Computed values

rVV10 run on CoCl2, sheet finished: ionization potential = 6.62 eV
DFT (LDA) run on Pb2TiHfO6 (Pmm2), -3% biaxial strain in the (001) plane, other dimensions held finished: average nearest-neighbor distance ⟨d_NN⟩ = 2.008 Å, shortest bond length from Ti to its first coordination sphere = 1.785 Å, maximum first-shell bond length around titanium = 1.957 Å
WC run on BaFeO3 (Pm-3m) finished: net magnetization = 0.70 μB per atom; vs lab value: saturation moment per atom 0.7 μB (cubic perovskite, powder, in a saturating field, magnetisation)
SevenNet-l3i5 (machine-learned potential) run on Al₄C₅HfZr (R3m) finished: lowest optical phonon frequency at Γ (imaginary shown as negative) = 94.09 1/cm
DFT-PBEsol run on Cu2In2SeS3 (C2) (remark: doubtful: the gap is so narrow that the bands may be crossed or inverted) finished: calculated band-gap energy = 0.02 eV; vs lab value: CuInSe0.5S1.5 (alloy, I-42d): band gap 1.33 eV (film, 295 K, optical transmission)
DFT-PBEsol run on CaF₂ (P4₂/mnm) finished: atomic volume = 15.7 Å^3/atom; vs lab value: CaF2 (Fm-3m): volume 13.59 Å³/atom (298 K, diffraction)
DFT-PBEsol run on MnCdTe2 (R3m) (remark: not the ground state) finished: ΔH_f = -0.13 eV atom⁻¹
rigid-ion Morse (force field) run on O₆Si₂Zr (C222) finished: atomic volume = 17.7 Å^3/atom
EAM (force field) run on Al₇Co₃Ti₆ (Pmm2), +3.6% shear strain between [100] and [010] finished: energy relative to the unstrained structure = 3.620 meV/atom, σ_shear = 2.007 GPa
PBE0@PBE run on O₂SnZn (P4mm) finished: calculated smallest direct gap = 3.296 eV
PET-MAD-S 1.6 (machine-learned potential) run on delta′-NTi₂, +2% biaxial strain in the (100) plane finished: atomic volume = 12.9 Å^3/atom; vs lab value: unstrained NTi2 (I41/amd): volume 12.58 Å³/atom (diffraction)
PET-OMat-S (machine-learned potential) run on Al₂AsGaSb₂ (Imm2), at 4.5 GPa finished: atomic volume = 25.9 Å^3/atom
MACE-MPA-0 (machine-learned potential) run on SiGe (P21/m), -2% biaxial strain in the (001) plane (remark: without LO-TO splitting) finished: maximum zone-center phonon frequency (no LO-TO splitting) = 428 1/cm; vs lab value: Si0.5Ge0.5 (diamond-type random alloy, Fd-3m): highest zone-centre phonon 490 cm⁻¹ (film, 300 K, Raman scattering)
DFT-PBE run on pseudobrookite MgO₅Ti₂, +2% biaxial strain in the (001) plane finished: atomic volume = 11.9 Å^3/atom; vs lab value: unstrained MgO5Ti2 (Cmcm): volume 11.37 Å³/atom (diffraction)
DFT-PBEsol run on BaO₆PbZr₂ (Pmm2) (remark: doubtful: it includes the strain energy of another functional's geometry) finished: ΔH_f = -2.96 eV atom⁻¹
PET-OMAD-S (machine-learned potential) run on ZrSn2PtS8 (C2/m) finished: lowest optical phonon frequency at Γ (imaginary shown as negative) = -74.19 1/cm